Simulation summary

Formula; Symmetry; System; experiment; Theory; Remark; Result
Na3BiS4; I-42m; on the lattice of Ag3BiS4; -; PET-OMAD-S (machine-learned potential); -; lowest optical phonon at the zone centre (negative if imaginary) -61.85 cm⁻¹
MgCN2; R-3m; at 4 GPa; -; DFT (r2SCAN); -; mean electron mass 0.94 m_e
SrGaAlS4; P4/nbm; -; -; DFT (PBEsol); -; mean electron mass 0.37 m_e
Cd3 S3 Se1 Zn1; P3m1, #156; at a pressure of 1 GPa; -; CHGNet 0.3.0 (machine-learned potential); -; volume 25 Å³/atom
Cs1 S1 Sb1 Te1; R3m, #160; -; -; DFT (PBEsol); -; energy of formation -0.6 eV/atom
At1 Bi1 S1; P21/m, #11; +3% strain applied along the [100] axis; -; rVV10; without LO-TO splitting; top optical phonon 233 cm-1
Ga; Cmcm, #63; -; volume = 18.68 Å³/atom (257 K, diffraction); DFT (r2SCAN); -; volume 18 Å³/atom
Cl8 Ge2 Ti1; C2/m, #12; -; -; r2SCAN+rVV10; -; hole mass (harmonic mean over directions) 0.634 m_e